Calculated properties

When the (001) surface of RuAl2 (space group Fddd) (11.0 Å film) is calculated with DFT-PBEsol, the calculated energy band gap is 0.00 eV. When bulk RuAl2 (Fddd) is measured, the band gap is 0.3 eV (polycrystal, 95% dense, Arrhenius fit of resistivity above 500 K).

When the (110) surface of Fe2AgAl3 (space group P4/mmm) (8.1 Å film) is calculated with DFT-HSE06, the calculated energy band gap is 0.00 eV.

When a (11-20) film of RbRuF6 (about 8 Å thick) is calculated with DFT-HSE06, the calculated energy band gap is 3.80 eV.

When the (110) face of L21 ScPd2Ga (11.1 Å slab) is calculated with DFT-HSE06, the calculated energy band gap is 0.00 eV.

When the (110) face of Ba4SbS2 (space group Cmcm) (8.9 Å slab) is calculated with DFT-HSE06, the calculated energy band gap is 0.19 eV.

We ran DFT-HSE06 on a two-dimensional structure of BiAsSe3 (space group R3m) (3 layers thick) and found that its calculated energy band gap is 0.86 eV.

We ran DFT-r2SCAN on Pb2GeSe4 (space group Ama2) and found that its calculated energy band gap is 1.52 eV. In experiments on Pb2GeSe4 (α, monoclinic), the band gap is 1.42 eV.

When Fe3Ru5Co2Ni4 (space group Amm2) is calculated with DFT-PBEsol (remark: doubtful), the calculated energy band gap is 0.00 eV.

When MgCdSn8Te10 (space group P4/m) is calculated with sX-LDA, the calculated energy band gap is 0.00 eV.

We ran DFT-HSE06 on the (0001) face of ZrCu3 (space group P6_3/mmc) (10.4 Å slab) and found that its calculated energy band gap is 0.00 eV.

When the (001) face of lanthanum orthotantalate (space group I4_1/a) (11.5 Å slab) is calculated with HSEsol, the calculated energy band gap is 5.89 eV.

When Ca2Cu2CoO2S2 (space group I4/mmm) is calculated with DFT (LDA), the calculated energy band gap is 0.00 eV.

We ran HISS on the (110) face of Cd2Mn3O8 (space group C2/m) (15.1 Å slab) (remark: not the ground state) and found that its calculated energy band gap is 3.42 eV.

When the (010) face of MgCdHgS3 (space group Imm2) (4.1 Å slab) is calculated with DFT-HSE06, the calculated energy band gap is 2.84 eV.

We ran DFT-HSE06 on the (010) face of HgSnS (space group P2_1/m) (6.0 Å slab) and found that its calculated energy band gap is 1.25 eV.

We ran DD-r2SCANH on NbV3O10 (space group Pm) and found that its calculated energy band gap is 3.34 eV.

We ran DFT-HSE06 on the (110) face of HfTiTe4 (space group Imma) (11.0 Å slab) and found that its calculated energy band gap is 0.35 eV.

We ran DFT-HSE06 on WMoSiGe3 (space group Cm) and found that its calculated energy band gap is 0.00 eV.

We ran OFR2 on the (100) face of IrPtNi2Al4 (space group I4mm) (10.1 Å slab) and found that its calculated energy band gap is 0.00 eV.

When SrMg2Rh2 (space group P4/mbm) is calculated with HISS, the calculated energy band gap is 0.00 eV.

When vanadium monoboride (space group I4_1/amd) is calculated with HSE12s, the calculated energy band gap is 0.00 eV. Measurements on VB (Cmcm) find a band gap of 0 eV (metallic, no gap).

We ran HSEsol on the (100) face of Au3Sn4 (space group C2/m) (11.3 Å slab) and found that its calculated energy band gap is 0.00 eV.

When RbLiTeCl6 (space group P312) is calculated with DFT-HSE06, the calculated energy band gap is 3.93 eV.

When VMo8 (space group I4/mmm) is calculated with r2SCAN+SOC, the calculated energy band gap is 0.00 eV.